DFT results

According to DFT (r2SCAN), CuGa2PSe2 (I-4m2) has a mean atomic volume of 21.3 Å³/atom.
Experiment gives ZrS2 (P-3m1) a refractive index of 1.74 (at 589 nm, least principal value). According to rev-vdW-DF2, ZrS2 (P-6m2) has a threshold energy for strong absorption (10 per micrometer) of 1.042 eV, a power reflection coefficient at 589 nm of 23.95 %, a real part of the complex refractive index at 589 nm of 2.551, an optical extinction coefficient at a wavelength of 589 nm of 0.898, a real part of the complex refractive index at 193 nm of 1.981 and an optical extinction coefficient at a wavelength of 193 nm of 1.964.
Measurements on unstrained MnS2 (Pa-3) find a band gap of 2.0 eV (approximate value quoted from Zhou et al.). At the DFT (r2SCAN) level, MnS2 (Fd-3m) (on the lattice of TiS2) shows a theoretical bandgap energy of 0.23 eV.
According to DFT (LDA), Ga<sub>2</sub>SbAs (Pmn2<sub>1</sub>, no. 31) (remark: doubtful: it includes the strain energy of another functional's geometry) has an energy per atom referenced to the Cmmm atomic arrangement of 12.80 meV per atom.
According to DFT-PBEsol, PbGaKS<sub>4</sub> (I-4, no. 82) (at the lattice parameters of KGaSnS<sub>4</sub>) has an elastic stiffness c33 of 21.71 GPa, an elastic stiffness c44 of 7.24 GPa, a Poisson's ratio (Voigt–Reuss–Hill average) of 0.305, a polycrystalline longitudinal elastic wave velocity v<sub>l</sub> of 2.826 km/s, a polycrystalline transverse sound velocity of 1.497 km/s and a Debye temperature (elastic) of 164.4 K.
According to DFT-PBEsol, Ru<sub>7</sub>Nb<sub>2</sub> (C2/m, no. 12) (at the lattice parameters of Nb<sub>2</sub>Ni<sub>7</sub>) has a D(E) averaged from about 0.2 eV below to about 0.2 eV above E<sub>F</sub> of 0.979 states/eV per atom.
According to DFT (r2SCAN), Au2Ag3 (I4/mmm) has a density of 13.71 g cm⁻³, a mean distance to the closest neighbouring atom of 2.904 Å, a unit-cell parameter a of 2.908 Å, a c-axis lattice parameter of 20.56 Å and a shortest interatomic distance involving Au of 2.908 Å.
According to SCAN0, PbAu2GeO4 (I222) has a theoretical bandgap energy of 2.67 eV.
As measured, unstrained Mg2PN3 (Cmc21) has a volume of 10.87 Å³/atom (diffraction). At the hybrid DFT (HSE06) level, wurtzite-derived Mg<sub>2</sub>PN<sub>3</sub> (+1.2% biaxial strain parallel to (100)) shows a mean atomic volume of 10.9 Å³/atom.
According to DFT-PBEsol, AuPd<sub>8</sub>Ge<sub>2</sub> (C2/m, no. 12) has a formation energy per atom of -0.34 eV atom⁻¹.
At the optB88-vdW level, InCu<sub>2</sub>AgCo<sub>2</sub> (P-6m2, no. 187) (remark: doubtful: it includes the strain energy of another functional's geometry) shows a formation energy per atom of 0.37 eV atom⁻¹.
According to rMS-RPBEl, MoTaS<sub>2</sub>Se<sub>2</sub> (R3m, no. 160) (remark: doubtful: it includes the strain energy of another functional's geometry) has a formation energy per atom of -0.71 eV atom⁻¹.
At the PET-OMat-S (machine-learned potential) level, MoMnO<sub>4</sub> (P4/nbm, no. 125) (remark: not the ground state) shows a wavenumber of the lowest-lying optical phonon at the Brillouin zone centre (negative if imaginary) of -33.41 cm-1.
According to rVV10, C2H4P4 (Cc) (at 1.5 GPa) has a mean atomic volume of 14.5 Å³/atom.
According to PET-OMat-S (machine-learned potential), In<sub>3</sub>MgLa<sub>4</sub> (R-3m, no. 166) has a mean atomic volume of 31.1 Å³/atom.
At the hybrid DFT (HSE06) level, Pb7SSe4Te2 (R-3m) shows a theoretical smallest valence-to-conduction band gap at the same k-point of 0.921 eV.
At the SevenNet-l3i5 (machine-learned potential) level, Ga<sub>3</sub>In<sub>5</sub>As<sub>8</sub> (Pm, no. 6) shows a polycrystalline transverse sound velocity of 2.149 km/s and a Debye temperature (elastic) of 236.8 K.
As measured, Bi4Se3 (R-3m) has a volume of 30.08 Å³/atom (diffraction). At the GFN1-xTB (tight binding) level, Bi<sub>4</sub>Se<sub>3</sub> (R-3m, no. 166) shows a mean atomic volume of 27.4 Å³/atom.
Measurements on SnBaO3 (Pm-3m) find a Poisson's ratio of 0.221 (polycrystal, 95% dense, ultrasonic pulse-echo), a longitudinal speed of sound of 6373 m/s (ceramic, 95% dense, ultrasonic pulse-echo) and a Debye temperature of 522 K (polycrystal, 95% dense, from elastic constants, ultrasonic pulse-echo sound speeds). Measurements on SnBaO3 (cubic, Pm-3m) find a transverse speed of sound of 3814 m/s (ceramic, ultrasonic pulse-echo). At the DFT (r2SCAN) level, SnBaO<sub>3</sub> (R-3, no. 148) shows an elastic stiffness c33 of 127.5 GPa, an elastic stiffness c44 of 37.21 GPa, a Poisson's ratio (Voigt–Reuss–Hill average) of 0.330, a polycrystalline longitudinal elastic wave velocity v<sub>l</sub> of 5.035 km/s, a polycrystalline transverse sound velocity of 2.535 km/s and a Debye temperature (elastic) of 334.3 K.
According to DFT (r2SCAN), YMg<sub>5</sub> (C2/m, no. 12) has a formation energy per atom of -0.02 eV atom⁻¹.
According to DFT (r2SCAN), SnIn<sub>3</sub>Au<sub>2</sub>Cu<sub>2</sub> (Pmm2, no. 25) has a formation energy per atom of -0.09 eV atom⁻¹.
According to r²SCAN+D3(BJ), SnTiS<sub>2</sub>Se<sub>2</sub> (Cm, no. 8) (-2.4% [010] uniaxial strain) has a D(E) averaged from about 0.2 eV below to about 0.2 eV above E<sub>F</sub> of 0.178 states/eV per atom, a ΔE vs. the undeformed cell of 3.756 meV per atom and an applied uniaxial stress (σ > 0 for tension) of -2.310 GPa.
At the hybrid DFT (HSE06) level, Ca<sub>3</sub>Sr<sub>2</sub>BaO<sub>6</sub> (C2, no. 5) shows a mean atomic volume of 19.2 Å³/atom.
At the PET-MAD-S 1.6 (machine-learned potential) level, Al<sub>2</sub>Ni<sub>2</sub>Pd<sub>2</sub>TiHf (Pmn2<sub>1</sub>, no. 31) (+1% biaxial strain parallel to (001)) shows a ΔE vs. the undeformed cell of 0.787 meV per atom and an average in-plane stress (σ<sub>xx</sub> + σ<sub>yy</sub>)/2 (tensile > 0) of 0.805 GPa.
According to CHGNet 0.3.0+D3(BJ) (machine-learned potential), AlCuS<sub>2</sub> (Pmn2<sub>1</sub>, no. 31) has an energy per atom referenced to the I-42d atomic arrangement of 56.09 meV per atom.
According to TM, FeLuSr<sub>2</sub>O<sub>6</sub> (Fm-3m, no. 225) (-1% biaxial strain parallel to (001)) (remark: not the ground state) has a maximum atom-resolved spin moment of 2.330 μB.
According to MS1, tetragonal SiS<sub>2</sub> (at 1.5 GPa) has a conduction-band effective mass of 0.51 m0.
At the MS2 level, cubic PbBaO<sub>3</sub> shows a D(E) averaged from about 0.2 eV below to about 0.2 eV above E<sub>F</sub> of 0.158 states/eV per atom.
At the hybrid DFT (HSE06) level, AuLiCl<sub>2</sub> (R-3m, no. 166) (remark: doubtful) shows a m<sub>h</sub>* (harmonic average over directions) of 2.607 m0.
According to DFT (r2SCAN), MoPSb (Cmc2<sub>1</sub>, no. 36) (-0.8% biaxial strain parallel to (100)) has a theoretical bandgap energy of 0.00 eV.
At the DSH+SOC level, AlAuSiSe<sub>4</sub> (I-4, no. 82) shows a theoretical smallest valence-to-conduction band gap at the same k-point of 2.819 eV.
According to hybrid DFT (HSE06), Gd2AgZn (P4/mmm) has a mean atomic volume of 24.4 Å³/atom.